With PBE, we obtain for ZnPtY₂ in #123 (under biaxial strain of +0.5% in the (001) plane) a density of states within about 0.2 eV of the Fermi level of 0.597 states/eV per atom, a mean Fermi velocity of 4.676 10⁵ m/s, an energy relative to the unstrained cell of 0.365 meV/atom and a mean in-plane stress, positive in tension of 0.726 GPa.

With PBEsol, we obtain for KNaF2 in R-3m (remark: without LO-TO splitting) a highest zone-center phonon of 282 cm-1.

Calculations on InTlMg₁₀ in #5 (under biaxial strain of -1.2% in the (001) plane) with PBEsol yield a computed band gap of 0.00 eV.

With LAK, we obtain for InSc₃N₄ in #166 (under biaxial strain of -2% in the (0001) plane) an electron effective mass of 0.45 m_e.

Calculations on Cd3Zn2S3Se2 in R3m (-4.5% uniaxial strain along [1-100]) with mBJ yield a hole mass (harmonic mean over directions) of 0.487 m_e.

Calculations on Ga₃P₂As in #156 (applied [112̄0]–[0001] shear of +1.5%) with PBEsol yield a mean distance to the nearest neighbour of 2.366 Å, a shortest distance from Ga to its first shell of neighbours of 2.351 Å and a longest distance from Ga to its first shell of neighbours of 2.446 Å.

With r²SCAN, we obtain for Mo3Ge2Si4 in Fmm2 a density of 7.224 g/cm³, a mean distance to the nearest neighbour of 2.596 Å, a lattice constant a of 4.588 Å, a lattice constant b of 13.76 Å, a lattice constant c of 7.943 Å and a mean distance from the Mo site to its 10 nearest neighbours of 2.644 Å.

Calculations on α-quartz SiO₂ (+1% [112̄0] uniaxial strain) with PBEsol yield a lattice constant a of 4.967 Å, a lattice constant c of 5.449 Å, a density of 2.557 g/cm³, a mean distance to the nearest neighbour of 1.621 Å, a shortest distance from Si to its first shell of neighbours of 1.621 Å and a longest distance from Si to its first shell of neighbours of 1.625 Å. Experiment gives unstrained SiO2 (alpha-quartz, P3121) a = 4.92, c = 5.403 Å (powder XRD). Experiment gives unstrained SiO2 (β-quartz (low-temperature form, trigonal), P3121) a density of 2.65 g/cm³ (293 K).

Calculations on NbBiBa₂O₆ in #225 with MACE-MPA-0 (machine-learned potential) yield a lowest optical phonon at the zone centre (negative if imaginary) of -132.8 cm⁻¹.

With PBE, we obtain for L11 CuNi a volume of 11.3 Å³/atom.

With MACE-MPA-0 (machine-learned potential), we obtain for Nb3VC2 in P3m1 (+1.5% shear strain between [1-100] and [11-20]) (remark: without LO-TO splitting) a highest zone-center phonon of 571 cm-1.

Calculations on HfAuAl in F-43m with optB88-vdW yield a lowest optical phonon at the zone centre (negative if imaginary) of 157.4 cm⁻¹.

Calculations on W₂HfSi₆ in #12 with PBEsol yield a computed band gap of 0.00 eV.

Calculations on a sheet of NbO2 (+1% biaxial strain in its plane) with PBE yield a work function of 7.00 eV.

Calculations on an atomically thin sheet of WSSe (uniaxial ΔL/L0 = +1% along the in-plane direction orthogonal to a shortest lattice vector) with PET-OMat-S (machine-learned potential) yield an energy relative to the unstrained cell of 1.078 meV/atom and a uniaxial stress, positive in tension of 1.122 N/m.

With PET-OMAD-S (machine-learned potential), we obtain for Mg₃PSb in #25 (remark: without LO-TO splitting) a highest zone-center phonon of 321 cm-1.

With HSEsol, we obtain for BiSbTe₃ in #10 (+2% [010] uniaxial strain) a computed band gap of 0.35 eV.

With PBE, we obtain for BeSO₄ in #216 a formation energy of -1.76 eV/atom. In the lab, BeSO4 (α, I-4) shows a formation enthalpy of -288.05 kcal/mol (298 K).

Calculations on AlGaLu₂O₆ in #8 with PBE yield a computed smallest direct gap of 3.013 eV.

Calculations on Y₂GeSiO₇ in #8 (under biaxial strain of +1% in the (010) plane) with SevenNet-l3i5 (machine-learned potential) yield a volume of 14.1 Å³/atom.

Calculations on ZrHfO₄ in #115 (under biaxial strain of -2% in the (001) plane) with PBE yield a computed band gap of 4.35 eV.

With PBEsol, we obtain for NiCo₅Ir₂ in #12 (+1.6% [100] uniaxial strain) a volume of 11.6 Å³/atom.

With PBEsol, we obtain for B₂SbAs in #115 a bulk modulus of 120 GPa.

With PBE, we obtain for NbZrN₂ in #187 (biaxially strained by +3% in the (0001) plane, cell otherwise fixed) a computed band gap of 0.00 eV.

With optB86b-vdW, we obtain for Sn₄S₃Se₂Te₃ in #6 (-3.6% [010] uniaxial strain) a computed band gap of 0.00 eV.

With PET-OMAD-S (machine-learned potential), we obtain for AgHfSi₂ in #129 (remark: without LO-TO splitting) a highest zone-center phonon of 316 cm-1.

Calculations on Sn₄Pt in #68 with r²SCAN yield a longest distance from Sn to its first shell of neighbours of 3.050 Å.

Calculations on AlIn₆P₃Sb₄ in #160 (at a pressure of 0.5 GPa) with PET-OMat-S (machine-learned potential) yield a lowest optical phonon at the zone centre (negative if imaginary) of 21.28 cm⁻¹.

With GLLB-SC, we obtain for Al₂GaAs₃ in #44 a computed band gap of 2.43 eV.

Calculations on Ge2As2Te5 in P-3m1 (P-3m1 order with 0% unlike pairs) with LDA (remark: doubtful: it includes the strain energy of another functional's geometry) yield an energy relative to the P-3m1 order with 29% unlike pairs of 26.88 meV/atom.

With r²SCAN, we obtain for Ni₃SO₆ in #146 (antiferromagnetic order between adjacent (101̄0) planes) (remark: doubtful: it includes the strain energy of another functional's geometry) an energy relative to the ferromagnetic start of 26.93 meV per Ni atom.

Calculations on MnAgSrAs₂ in #119 with PBEsol yield a formation energy of -0.45 eV/atom.